With PET-MAD-S 1.6 (machine-learned potential), we obtain for AlGaInN3 in No. 36 a softest optical mode frequency at q = 0 (negative if unstable) of 87.70 cm⁻¹, a κl,avg (300 K) of 62.52 W/(m·K) and an orientation-averaged phonon thermal conductivity at 300 K for isotopically pure material of 63.92 W/(m·K).
With PBEsol, we obtain for Cd3S3SeZn in No. 160 a softest optical mode frequency at q = 0 (negative if unstable) of 49.11 cm⁻¹.
Experimentally, unstrained SeZn (F-43m) has a volume of 22.76 Å³/atom (diffraction). Calculations on zinc-blende SeZn (-0.5% uniaxial strain along [110]) with PBEsol yield a cell volume per atom of 22.4 Å^3/atom.
Calculations on RuScTi in No. 189 with r²SCAN yield a cell volume per atom of 17.8 Å^3/atom.
Calculations on HfN3Zr2 in No. 71 with r²SCAN yield a cell volume per atom of 11.9 Å^3/atom.
With r²SCAN, we obtain for Ga4HfPt2Zr in No. 38 (at 4 GPa) a cell volume per atom of 16.3 Å^3/atom.
With HSE06, we obtain for CaMg5P4 in No. 164 (+2.4% biaxial strain in the (0001) plane) a theoretical smallest direct gap of 2.418 eV, a strain energy per atom of 10.69 meV per atom and a mean in-plane normal stress in the tension-positive convention of 3.354 GPa.
Calculations on Co2In2Sr in No. 139 (on the lattice of SrIr2In2) with PBEsol yield a softest optical mode frequency at q = 0 (negative if unstable) of 78.84 cm⁻¹.
With PBEsol, we obtain for Sc2CoIn in P4/mmm (-0.5% biaxial strain in the (100) plane) a softest optical mode frequency at q = 0 (negative if unstable) of 104.5 cm⁻¹.
Calculations on Cd3Pb2STe4 in No. 160 with r²SCANh+SOC yield a cell volume per atom of 36.9 Å^3/atom.
Calculations on Cu7Ag in Fm-3m with MACE-MPA-0 (machine-learned potential) yield a formation energy from the elements of 0.06 eV per atom.
With r²SCAN, we obtain for Ge3MoSiW in No. 38 a theoretical energy gap of 0.00 eV.